Computed values

We ran rev-vdW-DF2 on InSiTe3 in P-31m, No. 162 and found that its single-crystal elastic constant C44 is 9.04 GPa and its Poisson's ratio from the Hill-averaged bulk and shear moduli is 0.261.
We ran HSEsol on a two-dimensional structure of GeI2 (germanium(II) iodide) in P63mc, No. 186 (4 layers thick) and found that its E_vac − E_VBM is 6.23 eV.
Experiment gives TlHgCl3 (Pnma) a band gap of 2.74 eV (single crystal, 292 K, optical absorption edge). When TlHgCl3 in Pnma, No. 62 is calculated with HSE06, the theoretical E_gap is 3.64 eV.
When the (10-10) surface of Ti3Ni3Ge2Si in P-62m (10.7 Å film) is calculated with BEEF-vdW (remark: doubtful: it includes the strain energy of another functional's geometry), the E_surf is 2.18 J m-2.
We ran MACE-MPA-0 (machine-learned potential) on Ti4Ag3AuZn8 in I4/mmm, No. 139 and found that its average volume per atom is 16.2 Å^3/atom.
We ran PBEsol on a (110) slab of YTaO4 (yttrium orthotantalate) in I41md, No. 109 (7.3 Å thin film) and found that its E_vac − E_VBM is 7.12 eV.
We ran TM on Li2BaCd2Ge2 in R-3m, No. 166 (remark: doubtful: it includes the strain energy of another functional's geometry) and found that its E_f is -0.41 eV atom⁻¹.
We ran HSE06+D3(BJ) on the point defect v_Te⁰ (next to 3 Bi and 3 Sb) in BiSb2Te3 in P-3m1, No. 164 (48-atom supercell, referenced to the pure elements) (remark: doubtful: it includes the strain energy of another functional's geometry) and found that its E_form is 2.50 eV.